Calculated properties

Formula; Space group; Case; Method; Remark; Result; experiment
tetragonal ZrTiCoPd; P4mm, tetragonal; -; EAM (force field); doubtful: it relaxed to a cell whose proportions differ from the given one's by over 8%; "c44 77.83 GPa; ν_VRH 0.385; polycrystalline P-wave velocity 5.037 km/s; vt (polycrystal) 2.178 km/s; θD from the mean sound velocity 286.8 K"; -
hexagonal PtZn2Al; P63/mmc, hexagonal; V_Al^{×} defect, 32-atom cell, μi = μi(pure element); r2SCAN; doubtful; energy of formation 1.73 eV; -
Hf2PtSe3Te3; -; S_Se defect (site 2 of 3) in a sheet, 1 of 9 replaced; LDA; -; electron affinity χ 4.75 eV; -
monoclinic KCuH2(110) slab; C2/m, monoclinic; d_slab = 4.2 Å; HSE06; -; electron affinity χ 1.41 eV; -
tetragonal Mg2PdBi; P4/mmm, tetragonal; V_Pd^{×} defect, 32-atom cell, μi = μi(pure element); r²SCAN+SOC; doubtful: it includes the strain energy of another functional's geometry; energy of formation 1.46 eV; -
Mg3MnO4; Pmmm; F substituting for O (site 1 of 3), 1 in 16; PBEsol; doubtful; "total spin magnetic moment of the cell 0.002 Bohr magnetons; maximum site-projected spin moment 4.241 Bohr magnetons"; -
Cs3MnF7; P4/mbm; K substituting for Cs (10-fold site), 1 in 12; PBE0; -; "computed largest eigenvalue gap in the neighborhood of the Fermi level 5.020 eV; computed energy separation between the highest filled and lowest empty states 5.020 eV; total spin magnetic moment of the cell 12 Bohr magnetons; maximum site-projected spin moment 2.657 Bohr magnetons"; -
tetragonal LaRuIrP2(100) slab; P4/nmm, tetragonal; d_slab = 4.2 Å; HSE06; doubtful: it includes the strain energy of another functional's geometry; surface formation energy 1.57 J m-2; -
monoclinic BaVAs2O8; C2/m, monoclinic; -; CHGNet 0.3.0 (machine-learned potential); -; average volume per atom 15.2 Å^3/atom; BaVAs2O8 (P21/c): volume 13.99 Å³/atom (diffraction)
MgSnZn2O4; Cm; (010) surface, 6.7 Å film; HSE12; doubtful: it includes the strain energy of another functional's geometry; surface formation energy 0.41 J m-2; -
tetragonal ZrMnGa5; P4/mmm, tetragonal; Na_Zr defect, 1 of 4 replaced; r2SCAN; doubtful; substitutional energy 1.77 eV; -
tetragonal VMnIr2; P4/mmm, tetragonal; Rh_Ir defect, 1 of 16 replaced; PBEsol; doubtful; "DOS within ~0.4 eV of EF 0.842 states/eV per atom; electron spin polarization in an energy window around EF -25.24 %; total spin magnetic moment of the cell 12.35 Bohr magnetons; maximum site-projected spin moment 2.129 Bohr magnetons"; -
ZrAg4; -; (001) film, about 14 Å thick ({110} on the underlying cubic axes), with Cd for the outermost Ag; HSE12+SOC; -; work function Φ 3.88 eV; -
hexagonal Pd2Sn3(0001) slab; P63/mmc, hexagonal; d_slab = 19.5 Å; HISS; -; DOS within ~0.2 eV of EF 0.354 states/eV per atom; -
rhombohedral HgGaSbTe(11-20) slab; R3m, rhombohedral; d_slab = 8.9 Å; MS0; -; computed minimum vertical band gap 0.928 eV; -
orthorhombic InVO4; Pnc2, orthorhombic; In_V^{×} defect, calculated in a cell of 24 atoms; PBEsol; -; "average outward relaxation of the first-neighbor shell around the defect 0.264 Å; largest displacement magnitude among host-lattice atoms 0.296 Å"; -